{"formula": "rhombohedral cadmium metastannate", "xc": "DFT (r2SCAN)", "volume [Å³ per atom]": 13.0}
{"formula": "gadolinium molybdate (Gd₂Mo₃O₁₂)", "sg": "#15", "xc": "r2SCAN+U+rVV10", "volume [Å³ per atom]": 13.5, "lab value": "volume 13.74 Å³/atom (300 K, diffraction)"}
{"formula": "Nd₃GaC₃", "sg": "#51", "xc": "r2SCAN+D4", "volume [Å³ per atom]": 19.9}
{"formula": "D019 Ti₃Ga", "sg": "#194", "xc": "DFT (r2SCAN)", "volume [Å³ per atom]": 16.2, "lab value": "volume 16.54 Å³/atom (diffraction)"}
{"formula": "Ti₁₆MnC₈As₇", "sg": "#187", "xc": "DFT (PBEsol)", "volume [Å³ per atom]": 12.9}
{"formula": "NiRh₂Te₂", "sg": "#72", "xc": "DFT (r2SCAN)", "volume [Å³ per atom]": 17.4}
{"formula": "Nb₅S₄", "sg": "#87", "xc": "r2SCAN+rVV10", "volume [Å³ per atom]": 17.1}
{"formula": "Nb3WSe8", "sg": "P63/mmc", "xc": "r2SCAN+rVV10", "volume [Å³ per atom]": 21.6}
{"formula": "Ce₂NiRh₃", "sg": "#166", "xc": "DFT (r2SCAN)", "volume [Å³ per atom]": 17.2}
{"formula": "lanthanum fluoride selenide (LaSeF)", "sg": "#194", "xc": "DFT (r2SCAN)", "volume [Å³ per atom]": 21.2}
{"formula": "NiRh₃", "sg": "#139", "xc": "DFT (PBEsol)", "volume [Å³ per atom]": 12.8}
{"formula": "CaMgPb", "sg": "Pnma", "xc": "DFT (r2SCAN)", "volume [Å³ per atom]": 27.6}